First-principles data

Sr$_3$GeO (space group Pnma, no. 62) by a search for surface states (r2SCAN) => theoretical band gap narrowing due to unoccupied surface states 0.47 eV, theoretical extent of occupied surface states into the band gap 0.00 eV, theoretical part of the energy gap E$_g$ taken up by surface states 0.47 eV
SrAg4Ga2 (space group Cmmm) by r2SCAN+rVV10 => E$_{form}$ -0.23 eV/atom
Ti$_3$CSb (space group Imma, no. 74) by r²SCAN => K$_0$ 159 GPa
8H-silicon carbide by HSE => theoretical E$_{gap}$ 2.65 eV; vs experiment: band gap 2.8 eV (8-layer polytype, optical)
PtRu$_2$U (space group P4/mmm, no. 123) by r²SCAN => calculated density 16.41 g/cm3, ΔE vs. competing phases -33 meV/atom, atomization energy per atom 6.49 eV/atom, total density of states (TDOS) at E$_F$ 0.65 per eV per atom
Ga$_2$BaAs$_2$(121) slab (space group P2$_1$/c, no. 14) by the study of adsorption in HSE06+D4 (starting from r2SCAN's structures) => ΔE$_{ads}$ of O (HSE06-D4) -0.43 eV, ΔE$_{ads}$ of S (HSE06-D4) -1.15 eV, HSE06-D4 adsorption energy of O relative to that of S 0.722 eV
SnHgAg$_2$Te$_2$Se$_2$ (space group C2, no. 5) by derived from HSE06, and from the study of doping limits (r2SCAN+rVV10, against HSE06's band edges) => energy difference between the n-type and p-type doping limits 0.37 eV
GaCuTeS (space group I2$_1$2$_1$2$_1$, no. 24) by r²SCAN => total magnetic moment per atom 0.00 Bohr magnetons per atom
Ca2RhIrO6 (space group C2/m) by r²SCAN => mean atomic volume 11.2 A^3/atom
AsSe$_2$ (space group C2, no. 5) by optB86b-vdW => calculated density 5.14 g/cm3, ΔE vs. competing phases 25 meV/atom
Cu$_3$Mg$_2$Si(11$\bar{2}$2) slab (space group P6$_3$/mmc, no. 194) by r²SCAN => surface energy γ 1.43 J m⁻²
Y$_2$PbTe$_4$ (space group Pnma, no. 62), neutral Te vacancy defect, Te-rich by r2SCAN+rVV10 => formation energy E$_f$ 3.04 eV
Sb$_8$Se$_9$S$_3$ (space group P$\bar{1}$, no. 2), H interstitial by the study of a defect (r2SCAN+rVV10, against HSE06's band edges) => defect formation enthalpy at mid-gap E$_F$ under the growth conditions most favourable to the defect 0.85 eV
MgBa$_4$Si$_2$N$_6$ (space group Fddd, no. 70) by QSGW with the vertex => quasiparticle band gap from QSGW including vertex corrections 3.50 eV, lowest direct QP bandgap (QSGW incl. vertex correction) 3.66 eV
orthorhombic cesium strontium chloride (space group Pnma, no. 62), interstitial Cs by the study of a defect in DD-RSH-CAM (with r2SCAN+rVV10's lattice and size correction) => donor ionisation energy E$_C$ − E$_D$ calculated with DD-RSH-CAM 1.03 eV, E$_A$ − E$_{VBM}$ of the defect (DD-RSH-CAM) 8.39 eV, DD-RSH-CAM depth of the defect's deepest level from the nearer band edge 1.03 eV
Ag$_3$SbS$_4$ (space group Pmn2$_1$, no. 31), temperature: 300, carriers: electrons, doping: 19 by r²SCAN => thermoelectric power factor (PF) anisotropy ratio, best/worst axis, with electron doping optimised for the best axis (AMSET, T = 300 K) 1.0, peak dimensionless figure of merit for electron carriers at 300 K with an assumed phonon thermal conductivity κ$_{ph}$ 0.16, deformation potential Ξ of the conduction band 3.6 eV, high-frequency dielectric constant ε$_∞$ used in the AMSET calculation 8.0, low-frequency dielectric constant used as input to AMSET 10.5, effective energy of the polar optical phonons 23 meV
K$_3$Ta(O$_2$)$_4$ (potassium tetraperoxotantalate) (space group I$\bar{4}$2m, no. 121) by HSE => E$_{form}$ -1.44 eV/atom
La$_2$SrTe$_4$ (space group I$\bar{4}$2d, no. 122) by r²SCAN => calculated density 6.17 g/cm3, ΔE vs. competing phases 11 meV/atom, atomization energy per atom 4.59 eV/atom
LiNa$_3$TeO$_5$(110) slab (space group P$\bar{1}$, no. 2) by r2SCAN+rVV10 => electron affinity E$_{ea}$ calculated with a semilocal XC functional 2.40 eV, semilocal ionisation potential IP = E$_{vac}$ − E$_V$ 5.56 eV
Zr$_2$HfN(010) slab (space group C222$_1$, no. 20) by r²SCAN => surface energy γ 2.14 J m⁻²
Ti$_2$Ge(010) slab (space group Pnma, no. 62) by r²SCAN => work function 3.68 eV
Cu$_3$PO$_4$ (copper(I) phosphate) (space group P$\bar{3}$m1, no. 164) by r²SCAN => mean atomic volume 11.4 A^3/atom
Te2O5 (space group P21) by r2SCAN+rVV10 => E$_{form}$ -1.06 eV/atom
MgPdSi (space group P63/mmc), (10-12) surface by r²SCAN => surface energy γ 0.72 J m⁻²
Sc3SnB (space group Pm-3m), species: CH4 by r²SCAN => energy liberated on incorporation of CH$_4$ 5.43 eV per molecule, CH$_4$ uptake by weight in the first reaction step 1.5 %
LaSiO$_3$F (space group P$\bar{6}$2c, no. 190) by HSE => mean atomic volume 13.2 A^3/atom; vs experiment: volume 13.15 Å³/atom (diffraction)
Mo8BrF47 (space group I4mm) by HSE06+D3 => theoretical E$_{gap}$ 3.47 eV
chalcopyrite magnesium germanium phosphide, Rh at the Ge position by the study of a defect (r2SCAN, along one configuration coordinate) => FWHM of the defect emission band at 300 K 0.27 eV, Huang-Rhys factor of the defect 7.4
Pd$_8$MnTe$_2$ (space group C2/m, no. 12) by r²SCAN => E$_{form}$ -0.29 eV/atom
Al$_2$La$_5$(112) slab (space group Ibam, no. 72) by r²SCAN => surface energy γ 0.82 J m⁻²
InCuSiTe$_4$ (space group I$\bar{4}$, no. 82) by HSE06+D3 => mean atomic volume 29.5 A^3/atom
La24Ti7SbO48 (space group Cm) by HSE => mean atomic volume 16.2 A^3/atom